GGA-PBEsol gives perovskite KZnF3 (Pm-3m) (+2.4% biaxial strain in the (110) plane, other dimensions held) a calculated min. direct gap of 5.024 eV.

GGA-PBEsol gives PbGe3S2Te2 (R-3m) a calculated min. direct gap of 0.244 eV.

HSE predicts that MgCd3Zn2S6 (P3m1) (under biaxial strain of -3% in the (11-20) plane) has a calculated min. direct gap of 2.534 eV, a hole effective mass (harmonic mean over directions) of 0.610 m_e, a strain energy of 12.68 meV/atom and a mean in-plane stress σ∥ (positive = tensile) of -2.681 GPa.

HSE06@PBE predicts that Ge3Sn2SiN8 (Pm) has a calculated min. direct gap of 2.802 eV.

GGA-PBEsol gives FeAsP (P2/m) (on the lattice of RuAsP) a calculated min. direct gap of 0.373 eV.

M06-SX predicts that nitrogen (C2221) (at 1 GPa) has a calculated min. direct gap of 10.29 eV and a median energy of optical excitations of 14.70 eV. Experiment gives N2 (Pa-3) an optical gap of 8.5 eV (film, 6 K, VUV absorption).

HSE predicts that Cd2Zn3S3Te2 (R3m) (in the Mg2Zn3S3Te2 lattice) has a calculated min. direct gap of 1.369 eV.

HSE predicts that Mg2NF (Fd-3m) has a calculated min. direct gap of 2.159 eV.